Ta₂Li [#11] by MACE-MPA-0 (machine-learned potential) => minimum optical phonon frequency ω_min at the Γ point (imaginary modes negative) 52.28 1/cm
BaAlInSe2Te2 [Ama2] by r²SCAN => effective mass of electrons 0.45 m0
BaCaTiSe4 [P4/nbm] by DD-r2SCANH => calculated bandgap 3.6 eV
tungsten phosphide [#194], initially NiAs-type by rSCAN => mean density of states in a window of roughly ±0.2 eV centred on EF 0.361 states/eV per atom, mean Fermi velocity ⟨vF⟩ 7.089 10⁵ m/s
Sr₂Ru₄Ge₂AsP [#38], under biaxial strain of +2% in the (100) plane by HSEsol+SOC (remark: doubtful) => mean density of states in a window of roughly ±0.2 eV centred on EF 0.320 states/eV per atom
α-molybdenum ditelluride, under biaxial strain of +2% in the (0001) plane by PBEsol+DMFT => max. long-lived d moment (PM state) 0.035 Bohr magnetons, largest instantaneous d-shell moment m_inst 1.799 Bohr magnetons
BaAs3 [C2/m] by GGA-PBEsol => average volume per atom 27 Å^3/atom
LaNi₄Zn [#65] by GGA-PBEsol => bulk modulus 139 GPa
Cs₂GaScO₄ [#10] by HSE (remark: without LO-TO splitting) => ω_max(Γ) 531 1/cm
polar orthorhombic hafnia [#29], uniaxial ε_[010] = -3%, ε⊥ = 0 by r²SCAN => strain energy 13.84 meV atom⁻¹, uniaxial stress (tension positive) -12.99 GPa
boron phosphide [#187], -2% [11̄00] uniaxial strain by LDA => average volume per atom 15 Å^3/atom [experiment: unstrained BP (F-43m): volume 11.68 Å³/atom (diffraction)]
Na4Sn2Se3STe2 [P1] by GGA-PBEsol => effective mass of electrons 0.33 m0
TaV2MoO6 [R3], at 7.5 GPa by GGA-PBEsol (remark: doubtful: it relaxed to a cell whose proportions differ from the given one's by over 8%) => max. atomic spin moment ms 1.466 Bohr magnetons
LiBeAs [#129], under biaxial strain of +3% in the (100) plane by HSE06@PBE => calculated smallest valence-to-conduction band gap at the same k-point 1.728 eV
Ti₂MoNi [#225] by r²SCAN => enthalpy of formation -0.3 eV atom⁻¹
Ge₇C₃ [#44] by PET-MAD-S 1.6 (machine-learned potential) => GH 68.73 GPa, modulus of elasticity (Hill average) 172.3 GPa, Poisson's ratio (Hill) 0.253, empirically estimated Vickers hardness 10.38 GPa, longitudinal wave velocity of the polycrystalline aggregate 6.017 km s⁻¹, polycrystalline transverse sound velocity 3.459 km s⁻¹